At the DFT-PBEsol level, monoclinic Ni2GeSi (P2_1/m) shows a theoretical band gap of 0.00 eV.
According to DFT-HSE06, monoclinic Cu4Ge2TeSSe4 (Cm) (-2% biaxial strain in the (010) plane) has a theoretical band gap of 0.98 eV.
At the DFT-PBEsol level, rhombohedral SrBiF6 (R-3m) (at 8 GPa) shows a theoretical band gap of 0.00 eV.
According to DFT-PBEsol, trigonal Ga3B3As4Bi2 (P3m1) has a theoretical band gap of 0.00 eV.
At the DFT-HSE06 level, rhombohedral SrNi4O8 (R-3m) (remark: doubtful) shows a theoretical band gap of 1.34 eV.
According to sX-LDA, triclinic BaSc2Te4O12 (P-1) (-3.6% uniaxial strain along [100], other dimensions held) has a theoretical band gap of 4.36 eV.
According to DFT-HSE06, monoclinic La8Sc2Sb2SeS3 (C2/m) has a theoretical band gap of 0.00 eV.
At the r2SCAN+D3(BJ) level, monoclinic VBr3 (C2/m) (spins alternating (100) planes) (remark: doubtful) shows a theoretical band gap of 0.60 eV.
At the GW (G0W0 from r2SCAN) level, triclinic Ag4In4Se5S3 (P1) (-1% biaxial strain in the (001) plane) shows a theoretical band gap of 0.97 eV.
At the TPSS level, KHgBr3 (Pm-3m) shows a theoretical band gap of 0.00 eV.
According to DFT-PBEsol, LaAgTiO4 (P4/nmm) (at 3 GPa) has a theoretical band gap of 1.52 eV.
According to DFT-HSE06, tetragonal CsBH2F2 (P-4m2) (Pmm2 order with 67% unlike pairs) has a theoretical band gap of 6.24 eV.
According to DFT (LDA), monoclinic SbP5 (Cm) (-4.5% biaxial strain in the (001) plane, other dimensions held) has a theoretical band gap of 0.00 eV.
At the AM05 level, cubic ScPb2TaO6 (Fm-3m) shows a theoretical band gap of 2.55 eV.
At the HISS level, trigonal Ti2Ni4ZnAl (P-3m1) (-3.6% uniaxial strain along [1-100], other dimensions held) shows a theoretical band gap of 0.00 eV.
According to DFT-HSE06, trigonal Cd5MgSe4Te2 (P3m1) (-0.8% uniaxial strain along [11-20]) has a theoretical band gap of 1.03 eV.
According to DFT-PBEsol, CaLiSeF (P4/nmm) has a theoretical band gap of 2.98 eV.
According to N12-SX, rhombohedral InTlF6 (R-3) (on the lattice of InRhF6) has a theoretical band gap of 4.78 eV.
At the rSCAN level, tetragonal Ba2Au5Sb2P (P-4m2) shows a theoretical band gap of 0.00 eV.
According to DFT-HSE06, Sc2GeO4 (R-3m) (at 3 GPa) has a theoretical band gap of 3.11 eV.
According to GW (G0W0 from HSE06), tetragonal AgAuZnSiSe4 (I-4) has a theoretical band gap of 1.20 eV.
At the DFT-HSE06 level, rhombohedral RuCo2Ni2Al5 (R3m) shows a theoretical band gap of 0.00 eV.
At the DFT-r2SCAN level, monoclinic Sr2Fe2BiPN (Cm) shows a theoretical band gap of 0.00 eV.
At the DFT-HSE06 level, monoclinic Sr2HfPtO6 (C2/m) (at 20 GPa) shows a theoretical band gap of 3.85 eV.
At the DFT-HSE06 level, orthorhombic BaSr3Cd4Bi4S2 (Amm2) shows a theoretical band gap of 0.00 eV.
According to DFT-PBEsol, MnFe2Pt2Co5 (P4/mmm) has a theoretical band gap of 0.00 eV.
At the DFT-HSE06 level, tetragonal YIrFeB2 (I-4m2) shows a theoretical band gap of 0.00 eV.
According to DFT-HSE06, orthorhombic Cu2InSn (Amm2) has a theoretical band gap of 0.00 eV.
According to DFT-r2SCAN, MgPb2Sn2Se5 (R3m) has a theoretical band gap of 0.17 eV.
At the GW (G0W0 from r2SCAN) level, monoclinic SbO2 (C2/c) (on the lattice of BiO2) shows a theoretical band gap of 3.14 eV. Experiment gives unstrained SbO2 (Pna21) a band gap of 3.26 eV (powder, UV-vis absorption at room temperature).
According to DFT-r2SCAN, trigonal Ca3Au2Zn2Sb4 (P-3m1) has a theoretical band gap of 0.00 eV.
At the DFT-HSE06 level, Ta2Co2AlAs (I-42d) (on the lattice of Ta2Co2AlSb) shows a theoretical band gap of 1.27 eV.